GaGeMn (space group P4/nmm)
functional: DFT-HSE06
net magnetization: 1.27 μB per atom
measured: saturation moment per atom = 0.5533 μB (4.2 K, saturation magnetization)

C4CuN4Ni (space group Cmcm)
functional: DFT (LDA)
remark: doubtful: the run may have ended in a false, metastable or unconverged electronic or spin state
net magnetization: 0.00 μB per atom

InGeCrF6 (space group P3), +1.5% uniaxial strain along [11-20]
functional: TPSSh
net magnetization: 0.33 μB per atom

FeMn2Sn (space group F-43m)
functional: rMGGAC
remark: doubtful
net magnetization: 0.33 μB per atom
measured: FeMn2Sn (alloy, P63/mmc): saturation moment per atom = 1.045 μB (5 K, neutron powder diffraction)